First-principles data

| Compound | Symmetry | System | measured | Functional | Remark | Result |
|---|---|---|---|---|---|---|
| monoclinic Ag₈Cd₄HfSi₃Te₈Se₈ | C2, monoclinic | - | - | r2SCAN+rVV10 | - | net magnetization 0.00 μB per atom |
| rhombohedral Li₂Ta₄O₁₁ | R3̄c, rhombohedral | (101̄7) surface plane | - | r2SCAN | - | specific surface energy 1.16 J m⁻² |
| ScSF | Cmcm | (010) surface | - | r2SCAN | - | specific surface energy 0.33 J m⁻² |
| tetragonal Cu₂HgSnTe₄ | I4̄2m, tetragonal | Fᵢ center | - | the study of a defect (r2SCAN, against HSE06's band edges) | - | mid-gap defect formation energy in the most favourable chemical-potential limit 1.13 eV; midgap interstitial formation energy E_form relative to the elemental phase -2.24 eV |
| monoclinic NaCu₉Si₃ | C2/m, monoclinic | (001) surface plane | - | r2SCAN | on the Cu side of (001), next to Cu | activation barrier Ea for CH₄(ads) dissociation calculated with the r2SCAN functional 1.28 eV; dissociative adsorption barrier of gas-phase CH₄ (r2SCAN) 1.161 eV; E_ads(dissociated CH₄, adjacent fragments, r2SCAN) 0.48 eV; r2SCAN TS energy for CH₄ dissociation relative to the gas-phase molecule and clean surface 1.16 eV |
| tetragonal Tl₂HgSnTe₄ | I4̄2m, tetragonal | - | - | r2SCAN+rVV10 | - | formation energy per atom -0.30 eV atom⁻¹ |
| tetragonal Pd₇In | I4/mmm, tetragonal | (114) surface plane | - | r2SCAN | on (114), next to Pd | activation barrier Ea for H₂S(ads) dissociation calculated with the r2SCAN functional 0.06 eV; E_ads(dissociated H₂S, adjacent fragments, r2SCAN) -1.75 eV; r2SCAN TS energy for H₂S dissociation relative to the gas-phase molecule and clean surface -0.808 eV |
| monoclinic Tl₂CdTe₂ | P2₁/c, monoclinic | - | - | HSE06 | - | computed minimum direct band gap 1.71 eV |
| cubic Laves phase CaPd₂ | - | (311) surface plane | - | r2SCAN | - | specific surface energy 1.24 J m⁻² |
| monoclinic Rb₂CeO₃ | C2/m, monoclinic | - | Rb2CeO3 (high-temperature, α-NaFeO2 type, R-3m): density = 4.94 g/cm³ (powder) | r2SCAN | - | theoretical density 5.18 g/cc; energy relative to competing phases -80 meV per atom; crystal binding energy relative to isolated atoms 4.90 eV atom⁻¹ |
| As2Se | P-3m1 | - | - | r2SCAN+D4 | - | G-modulus 24 GPa; Young modulus 59 GPa |
| monoclinic Ca₅Au₄ | P2₁/c, monoclinic | - | volume = 26.10 Å³/atom (diffraction) | r2SCAN | - | atomic volume 26.2 A^3/atom |
| monoclinic Ta₁₈AlGe₁₁ | C2, monoclinic | (110) surface plane | - | r2SCAN | - | specific surface energy 1.70 J m⁻² |
| hexagonal Tl₂Se₃ | P6₁, hexagonal | - | - | HSE06 | - | computed bandgap 0.60 eV |
| chalcopyrite CuAlTe₂ | - | Zn_Al center | - | a hydrogen-like model (on r2SCAN's band mass) | a hydrogen-like estimate | acceptor level above the VBM 0.06 eV; min(ET − EV, EC − ET) for the deepest defect level 0.06 eV |
| Ba2Ta2O7 | Cmcm | (100) surface | - | the study of adsorption in HSE06+D4 (starting from r2SCAN's structures) | - | HSE06-D4 adsorption energy of OH 0.98 eV |
| Zn3SeS2 | Cc | - | - | r2SCAN | - | theoretical density 4.56 g/cc; energy relative to competing phases 6 meV per atom; crystal binding energy relative to isolated atoms 3.07 eV atom⁻¹ |
| hexagonal Sc₃GeN₂ | P6₃/mmc, hexagonal | - | - | HSE06 | - | net magnetization 0.00 μB per atom |
| PaSc3Ru3 | R3m | (10-11) surface | - | r2SCAN | - | specific surface energy 1.54 J m⁻² |
| triclinic ordered Hf₀.₇₅Zr₀.₂₅O₂ | P1̄, triclinic | - | - | G0W0@r2SCAN (with r2SCAN's spin-orbit coupling added) | - | computed spin-orbit-corrected G0W0 minimum direct gap 6.04 eV; computed G0W0+SOC direct–fundamental gap difference 0.06 eV |
| tetragonal NdZnSbO | P4/nmm, tetragonal | (102) surface plane | - | r2SCAN+rVV10 | 4f levels left out | semilocal EA 3.40 eV; semilocal ionization energy 3.85 eV |
| SrBi2O6 | P-31m | - | - | HSEsol | - | computed minimum direct band gap 3.15 eV; theoretical density 7.16 g/cc; energy relative to competing phases 26 meV per atom |
| tetragonal MgBeSe₂ | I4̄2d, tetragonal | V_Mg⁰ center | - | r2SCAN | - | change in total supercell magnetisation on introducing a vacancy 0.00 μ_B |
| cubic Sc₂RhGa | Fm3̄m, cubic | - | - | r2SCAN+rVV10 | - | B0 119 GPa |
| monoclinic Na₃GdI₃Br₃ | Cm, monoclinic | - | - | r2SCAN+rVV10 | the magnetic order is undecided | net magnetization 0.70 μB per atom |
| monoclinic Ba₇Mn₆O₁₉ | C2/m, monoclinic | - | - | r2SCAN (on a learned potential's structures, which DFT didn't relax again where its forces were small, with any size correction from that potential's own relaxations) | - | activation energy for oxygen migration by the vacancy mechanism along the most favourable path 1.01 eV |
| tetragonal Fe₅Si₂B | I4/mcm, tetragonal | (001) surface plane | - | RPBE | - | Ead of H using RPBE -0.285 eV |
| rhombohedral NiMo₁₇N₃₆ | R3m, rhombohedral | - | - | r2SCANh | the magnetic order is undecided | net magnetization 0.07 μB per atom |
| monoclinic Al₂Te₃ | Cc, monoclinic | (201) surface plane | - | r2SCAN | - | specific surface energy 0.33 J m⁻² |
| rhombohedral AgSb₂Te₄ | R3̄m, rhombohedral | (0001) surface plane | - | r2SCAN+rVV10 | - | specific surface energy 0.18 J m⁻² |
| orthorhombic TaW₃ | Immm, orthorhombic | Beᵢ center | - | r2SCAN | - | interstitial beryllium binding energy -3.87 eV; V(host + one Be atom) − V(host) 11.9 Å³; change in total magnetization of the cell upon insertion of one Be atom 0.00 μ_B |
| cubic Cs₁₆TlAg₇Nd₈Br₄₈ | Fm3̄m, cubic | - | - | HSEsol | 4f levels left out | computed bandgap 3.80 eV |